Mo3ReS6Se2 (Cm), neutral Mo vacancy (site 2 of 3), 24-atom cell, from the pure elements by PBE (remark: doubtful: it includes the strain energy of another functional's geometry) -> formation energy 5.3 eV
FeB-type TiSi(001) surface (Pnma, orthorhombic), 9.9 Å film by r²SCAN -> density of states within about 0.2 eV of the Fermi level 0.767 states/eV per atom
cubic ReO3 (Pm-3m), Ta substituting for Re, 1 in 8 by PET-MAD-S 1.6 (machine-learned potential) -> substitution energy -3.8 eV
hexagonal LuCsS2(11-20) surface (P6_3/mmc, hexagonal), 9.9 Å film by PBEsol+D3 -> calculated smallest direct gap 1.966 eV
orthorhombic ordered AlSe0.5S0.5 (Pmn2_1, orthorhombic) by r²SCAN -> calculated smallest direct gap 2.071 eV
tetragonal MgHg2SeTe2(100) surface (I-4m2, tetragonal), 6.9 Å film by HSE06 -> ionization energy 5.7 eV
rhombohedral AlInTe3 (R-3, rhombohedral) by PET-MAD-S 1.6 (machine-learned potential) -> volume 30 Å³ per atom
InGaNAs (P3m1), (11-20) surface, 5.6 Å film by PBE -> electron affinity 4.5 eV
NbAsO5 (P4/nmm) by PBE -> formation energy -1.9 eV per atom
tetragonal WCaBa2O6 (I4/m, tetragonal), neutral Ba(Ca) defect, 40-atom cell by PBE -> calculated widest gap near the Fermi level 2.788 eV, calculated gap between filled and empty levels 2.788 eV; vs observed: undoped WCaBa2O6 (I4/m): optical gap = 3.6 eV (at room temperature, from the onset of optical absorption)
orthorhombic PtCoFe(100) surface (Imm2, orthorhombic), 5.3 Å film by SevenNet-0 (machine-learned potential) -> surface energy 2.1 J/m²
tetragonal NiCoV2Si2 (P-4m2, tetragonal), Nb(V) defect, 1 in 8 by PBE -> net spin moment of the cell 2.929 μB, largest spin moment on one atom 0.466 μB
rhombohedral InCdScO4 (R3m, rhombohedral) by PBE -> formation energy -2.1 eV per atom
monoclinic Sn2Ni3Sb2(110) surface (C2/m, monoclinic), 11.4 Å film by PW91 -> surface energy 0.9 J/m²
monoclinic LaBr2Cl (Pm, monoclinic) by r²SCAN+D3(BJ)-ATM -> volume 30 Å³ per atom
cubic InY3P4 (Pm-3m, cubic), neutral V(P) defect (next to 2 In and 4 Y), 32-atom cell by r²SCAN -> density of states within about 0.4 eV of the Fermi level 0.207 states/eV per atom